{"formula": "4H-SiC crystal grown at 1600 °C (anion share 1) with Ga incorporated at 10^18.6 cm⁻³", "xc": "HSE06 defect energies in mass action", "log10 of the holes per cm³": 16.68, "log10 of the compensating charge per cm³": 13.92, "supersaturation [eV]": 0.0588}
{"formula": "crystal of WSe2 grown at anion share 0.65 and a temperature of 1100 °C, with niobium doping of 10^20 per cm³", "xc": "VASP (PBEsol with hybrid band edges)", "log10 of the holes per cm³": 19.28, "log10 of the solubility per cm³": 20.86, "supersaturation [eV]": -0.599}
{"formula": "4-fold coordinated vacancy with a neighboring Ge atom in Y2O3 at a relative chemical potential Δμ(O) of −4 eV", "xc": "VASP (PBEsol, Makov-Payne)", "depth of the first electron [eV]": 2.09, "optical depth of the first electron [eV]": 3.65}
{"formula": "SrCl2", "sg": "P-421m", "xc": "r2SCAN+rVV10", "density [g/cm³]": 3.16, "energy above competing phases [meV/atom]": 23, "cohesive energy [eV/atom]": 4.43, "experiment": "SrCl2 (Fm-3m): cohesive energy = 302.7 kcal/mol (298 K); SrCl2 (cubic, Fm-3m): density = 3.052 g/cm³ (298 K)"}
{"formula": "ThAs", "sg": "Pm-3m", "case": "(210)-oriented surface", "xc": "PBE", "surface energy [J/m²]": 1.02}
{"formula": "Sr3GaN3", "sg": "P63/m", "xc": "r2SCAN", "volume [Å³ per atom]": 19.2, "experiment": "volume = 19.25 Å³/atom (235 K, diffraction)"}
{"formula": "AcOF", "sg": "R-3m", "case": "(0001)-oriented surface", "xc": "r2SCAN+rVV10", "surface energy [J/m²]": 0.53}
{"formula": "Cs3WO4F", "sg": "I4/mcm", "xc": "r2SCAN", "density [g/cm³]": 5.25, "energy above competing phases [meV/atom]": -9, "cohesive energy [eV/atom]": 4.97}
{"formula": "BaAu", "sg": "Pm-3m", "xc": "PBE", "volume [Å³ per atom]": 32.5, "experiment": "BaAu (Pnma): volume = 32.83 Å³/atom (diffraction)"}
{"formula": "TlScS2", "sg": "P63/mmc", "xc": "r2SCAN+rVV10", "computed band gap [eV]": 1.15, "experiment": "band gap = 1.51 eV (optical)"}
{"formula": "RaPtP", "sg": "P21/c", "case": "(100)-oriented surface", "xc": "r2SCAN", "work function [eV]": 1.43}
{"formula": "Li3AgO2", "sg": "Iba2", "xc": "DD-r2SCANH with spin-orbit coupling", "computed band gap [eV]": 3.25}